Q: What does HSE give for BaSb2Al2O7 [R32] (+1.2% uniaxial strain along [11-20])?
A: The computed bandgap energy is 4.45 eV.

Task: estimate the r²SCAN result for rhombohedral AlGa2In2As5 [R3m].
Answer: reciprocal of the direction-averaged inverse hole effective mass 0.093 m0

Task: estimate the r²SCAN result for orthorhombic AgYBaSe3 [Cmcm] (remark: without LO-TO splitting).
Answer: maximum zone-center phonon frequency (no LO-TO splitting) 192 cm⁻¹

Q: What does GGA-PBEsol give for monoclinic Al2Ga4SbAs5 [C2] (remark: doubtful: the cell and its end members may not have kept one structure)?
A: The mixing energy relative to Ga2AlSb3 and Ga2AlAs3 in the F222 structure is 13.34 meV/atom.

Task: estimate the AM05 result for Ga2Al2In3P7 [Imm2] (remark: doubtful: it includes the strain energy of another functional's geometry).
Answer: heat of formation -0.35 eV per atom

Q: What does GGA-PBEsol give for Zr6Al2GaC3 [C2/m]?
A: The compression modulus is 129 GPa.

Task: estimate the r2SCAN+D4 result for monoclinic Al2SSe2 [C2/m] (remark: doubtful: it includes the strain energy of another functional's geometry).
Answer: heat of formation -1.05 eV per atom

Q: What does evGW@r2SCAN give for Ga4NP3 [P-4m2]?
A: The computed lowest direct band-gap energy E_dir is 1.513 eV.

Task: estimate the r²SCAN result for cubic GaIrRuHf [F-43m] (remark: without LO-TO splitting).
Answer: maximum zone-center phonon frequency (no LO-TO splitting) 210 cm⁻¹

Task: estimate the r2SCAN+D3(BJ)+SOC result for tetragonal Ag3ScLa2 [P4/mmm].
Answer: computed bandgap energy 0.00 eV

Q: What does GGA-PBEsol give for corundum V2O3 [R-3c] (+2% biaxial strain in the (11-20) plane)?
A: The out-of-plane strain normal to (11-20) is -1.911 %.

Task: estimate the SOGGA result for monoclinic InSc3N4 [C2/m].
Answer: V/N 11.5 Å³ per atom

Q: What does HISS give for K4Na2PSb [P-6m2]?
A: The computed lowest direct band-gap energy E_dir is 1.058 eV, the reciprocal of the direction-averaged inverse hole effective mass is 0.638 m0, the Hill shear modulus is 10.78 GPa, the modulus of elasticity (Hill average) is 26.74 GPa, the elastic constant C11 is 34.77 GPa and the elastic constant C12 is 12.24 GPa.

Task: estimate the r²SCAN result for HfTiV2Ge2 [I4mm].
Answer: length of lattice vector a 3.655 Å, unit cell dimension c 14.15 Å, volumetric mass density 8.318 g/cm³, mean nearest-neighbor separation 2.617 Å and mean interatomic distance between titanium and its 5 nearest neighbouring atoms 2.676 Å

Q: What does r2SCAN0 give for tetragonal Al2GaInP4 [P-4m2]?
A: The computed bandgap energy is 3.10 eV.

Task: estimate the vdW-DF-cx result for delafossite ScCuO2 [R-3m] (-3.6% uniaxial strain along [0001]).
Answer: computed lowest direct band-gap energy E_dir 2.366 eV
Experiment gives unstrained ScCuO2 (3-layer polytype, R-3m) an optical gap of 3.88 eV (powder, UV-vis absorption spectra).